Sn8PdCu in #21; GGA-PBEsol (remark: without LO-TO splitting); highest Γ-point phonon frequency 164 cm^-1
HgCu2SiSeTe3 in #8; PET-OMAD-S (machine-learned potential); G_Hill 20.14 GPa; Young's modulus (Voigt–Reuss–Hill average) 53.89 GPa; Hill-averaged Poisson ratio 0.338; isotropic aggregate VP 3.555 km s⁻¹; transverse sound velocity vt of the polycrystalline aggregate 1.758 km s⁻¹; θD from the mean sound velocity 198.2 K
C3BrN in P21/m, on the lattice of C3ClN; HSE06+D3 (remark: without LO-TO splitting); highest Γ-point phonon frequency 2395 cm^-1
BaSr3Ni4Si4 in I4mm, at 2 GPa; r2SCAN+SOC; electronic density of states near the Fermi level (within about 0.4 eV) 0.633 states/eV per atom
InTa3 in #123; GGA-PBEsol; θD from the mean sound velocity 292.7 K
CaBi2 in Cmcm; HSE; cell volume per atom 31.0 Å³ per atom; vs lab value: volume 30.82 Å³/atom (diffraction)
RbLi2InBr6 in R-3; r2SCAN+D3(BJ)-ATM; static dielectric constant κ 6.8
Li12Sb3As in #221; r²SCAN; directionally averaged hole effective mass (harmonic mean) 0.307 m_0; alloy formation enthalpy from the Fm-3m parent compounds Li3Sb and Li3As 7.735 meV per atom